C6H10BaNiO11 (Cc): theory against experiment

Volume
- calculated, r2SCAN+U+rVV10: 10.13 Å³/atom
- lab: 10.39 Å³/atom (294 K, diffraction)